Task: estimate the DFT (PBE) result for neutral V_Ge (next to 4 Ge) in Ge3Pb (P-4m2) (calculated in a cell of 32 atoms).
Answer: mean outward NN displacement Δr around the defect -0.582 Å and largest displacement of a host atom 0.627 Å

Q: What does HSE06+D3(BJ) give for the (100) surface of theta-Al2O3 (C2/m) (5.8 Å film)?
A: The ionization potential is 8.26 eV.

Task: estimate the DFT (PBEsol) result for Ge_Al (site 2 of 4) in Al7Cu2Ru5 (P4/mmm) (Ge doping level: 14.3%).
Answer: electronic density of states near the Fermi level (within about 0.4 eV) 0.439 states/eV per atom

Q: What does DFT (PBEsol) give for the (111) facet of face-centered cubic Ni (4.0-Å-thick slab)?
A: The electronic density of states near the Fermi level (within about 0.2 eV) is 1.884 states/eV per atom, the spin polarization near the Fermi level is -81.13 % and the maximum local spin moment is 0.754 Bohr magnetons.

Task: estimate the DFT (PBE) result for a film, in (010) orientation, of FeSb2 (thickness ≈ 10 Å, P substituted for the outermost Sb).
Answer: magnetic moment 0.13 μB per atom

Task: estimate the DFT (PBE) result for a neutral H interstitial in Ga2PSb (R3m) (28-atom cell).
Answer: electronic density of states near the Fermi level (within about 0.4 eV) 0.131 states/eV per atom

Q: What does DFT (LDA) give for ordered Mg0.5Zn0.5O (P4/mmm)?
A: The ΔEf is -2.21 eV per atom.

Q: What does SCAN give for Ba3HfNb2O9 (P4/mmm)?
A: The electronic density of states near the Fermi level (within about 0.4 eV) is 0.177 states/eV per atom.

Q: What does DFT (PBEsol) give for the (110) facet of Ta (Im-3m) (13.9-Å-thick slab)?
A: The electronic density of states near the Fermi level (within about 0.2 eV) is 1.276 states/eV per atom.

Q: What does DFT (PBE) give for IrMoO5 (Amm2)?
A: The a-axis lattice constant is 3.784 Å, the b is 3.944 Å, the c lattice constant is 12.47 Å, the ρ is 6.568 g cm⁻³, the average nearest-neighbor distance is 1.897 Å and the shortest interatomic distance is 1.783 Å.

Q: What does PBE0+D3(BJ) give for the (010) surface of Na3Ag2Cl5 (Immm) (11.0 Å film)?
A: The ionization potential is 6.45 eV.

Task: estimate the DFT (PBE) result for the (110) facet of AuCuPtRu (Pmm2) (4.5-Å-thick slab).
Answer: surface energy γ 1.37 J m-2

Q: What does hybrid DFT (HSE06) give for alpha-cristobalite GeO2 (P41212)?
A: The theoretical band gap is 5.11 eV.
In the lab, GeO2 (rutile, P42/mnm) shows a band gap of 4.6 eV (single crystal, spectroscopic ellipsometry).

Task: estimate the DFT (PBE) result for wurtzite GaP (P63mc).
Answer: theoretical Eg^dir 1.287 eV
Experiment gives GaP (wurtzite, P63mc) a band gap of 2.13 eV (nanostructure, 4 K).

Q: What does DFT (LDA) give for the (10-10) surface of AlVC2 (P63mc) (11.4 Å film) (remark: doubtful: it includes the strain energy of another functional's geometry)?
A: The surface energy γ is 2.13 J m-2.

Q: What does DFT (PBEsol) give for the (010) facet of Ge2NiPd (Pmc21) (12.0-Å-thick slab)?
A: The electronic density of states near the Fermi level (within about 0.2 eV) is 0.483 states/eV per atom.

Task: estimate the DFT (PBEsol) result for the (11-20) surface of WC-type MoN (P-6m2) (10.0 Å film).
Answer: WF 4.36 eV
Measurements on MoN (phase not stated) find a work function of 5.33 eV (capacitor top electrode material).

Q: What does DFT (LDA) give for V substituting for Ti in TiNb3Mo2C3 (P3m1) (1 in 4) (remark: doubtful: it includes the strain energy of another functional's geometry)?
A: The substitution energy is 0.45 eV.

Task: estimate the DFT (PBEsol) result for a film, in (100) orientation, of ordered Ga0.25Al0.75 (~13 Å thick ({211} of the parent cubic lattice), outermost Ga replaced by Ge).
Answer: WF 4.51 eV

Task: estimate the mBJ result for AlLa3O6 (Cmc21) (remark: doubtful).
Answer: harmonic average of the effective mass of holes over crystal directions 2.463 m0

Task: estimate the DFT (LDA) result for HfO2STeZr (P21).
Answer: volume 16.2 Å³ per atom

Task: estimate the DFT (PBEsol) result for the (0001) facet of AlN3Sr3 (P63/m) (13.3-Å-thick slab).
Answer: ionization potential 3.44 eV

Task: estimate the DFT (r2SCAN) result for the (100) facet of GdFeO3-type BaS3Zr (10.6-Å-thick slab).
Answer: CBM depth below vacuum 4.72 eV

Task: estimate the optB88-vdW result for a nanosheet of ordered PtS0.5Se1.5 (P2/m) (2L) (remark: doubtful).
Answer: electronic density of states near the Fermi level (within about 0.2 eV) 0.141 states/eV per atom